Within DFT (PBE), Cu4AgCo (Cm) is found to have a computed energy gap of 0.00 eV.

Within DFT (PBE), a two-dimensional crystal of GaInS2 is found to have a computed energy gap of 1.77 eV.

HfZrO4 (Pmmn) (at 8 GPa) was studied in PBE0@PBE, where its computed energy gap equals 6.89 eV.

CaZnO2 (P3m1) was studied in DFT (PBEsol), where its computed energy gap equals 1.57 eV.

Within PBE+D3(BJ), 1T-SnS2 (under biaxial strain of -2.4% in the (0001) plane) is found to have a computed energy gap of 1.34 eV. As measured, unstrained SnS2 (P-3m1) has a band gap of 2.28 eV (single crystal, 300 K, indirect, XPS and IPES).

LiAgNb2O6 (R3) (+1.2% biaxial strain in the (0001) plane) was studied in DFT (PBE), where its computed energy gap equals 2.50 eV.

Within DFT (PBE), Cu3Ru (Cmmm) is found to have a computed energy gap of 0.00 eV.

Within GW (G0W0@PBE), Mo2S3Se (P3m1) (uniaxially strained by +1% along [1-100]) (remark: doubtful) is found to have a computed energy gap of 1.11 eV. Experiment gives Mo2S3Se (alloy, P63/mmc) an optical gap of 1.79 eV (1 layer, photoluminescence).